Computed values

Q: What does PET-OMat-S (machine-learned potential) give for ordered PdSi0.25Ge0.75 [R3]?
A: The C44 is 25.17 GPa.

Q: What does revPBE give for CsTiBr3 [P63/mmc]?
A: The N(E) within ~0.2 eV of EF is 0.793 states/eV per atom, the spin polarisation of the electronic states near the Fermi level is 80.65 % and the maximum spin magnetic moment on a single atom is 1.400 Bohr magnetons.

Task: estimate the AM05 result for a 2D form of HfNbSe2Te2 (remark: doubtful).
Answer: work function Φ 4.79 eV

Q: What does PET-OMat-S+D3(BJ) (machine-learned potential) give for HfZrO4 [P-4m2] (+3% biaxial strain in the (001) plane)?
A: The volume per atom is 11.7 A^3/atom.

Task: estimate the MS2 result for Hf4CrN5 [I4/m] (-2% biaxial strain in the (001) plane) (remark: doubtful: the cells may be in different spin or electronic states, so their differences needn't come from the stated change).
Answer: N(E) within ~0.2 eV of EF 0.334 states/eV per atom, spin polarisation of the electronic states near the Fermi level 6.80 % and maximum spin magnetic moment on a single atom 2.393 Bohr magnetons

Task: estimate the PBE result for Ru4GeSi3 [R3] (-0.75% uniaxial strain along [0001]).
Answer: lattice constant a 6.737 Å, c-axis lattice parameter 8.286 Å, theoretical density 8.585 g/cm³, mean nearest-neighbor separation 2.410 Å, shortest Si–X distance (X in the first shell) 2.404 Å and maximum distance from Si to its first-shell neighbors 2.983 Å

Q: What does PBE+D3(BJ) give for wurtzite aluminum arsenide (on the lattice of GaAs) (remark: without LO-TO splitting)?
A: The highest phonon wavenumber at q = 0 (without LO–TO splitting) is 357 cm^-1.
In the lab, unstrained AlAs (zinc blende, F-43m) shows a highest zone-centre phonon of 363 cm⁻¹ (Raman).

Task: estimate the EAM (force field) result for W12Pt2AgAl [P2/m].
Answer: volume per atom 16.7 A^3/atom

Task: estimate the SCAN result for Pb5C3Ge2 [P3m1] (at 3 GPa).
Answer: N(E) within ~0.2 eV of EF 0.210 states/eV per atom

Q: What does LDA give for Pb3Ge5 [Pmm2]?
A: The calculated VBM–CBM gap is 0.00 eV.

Task: estimate the SevenNet-0 (machine-learned potential) result for HfNbO4 [P-4m2] (at 5 GPa).
Answer: volume per atom 10.9 A^3/atom

Task: estimate the HSE06@PBE result for PbAs2CSe5 [P3m1].
Answer: calculated VBM–CBM gap 0.34 eV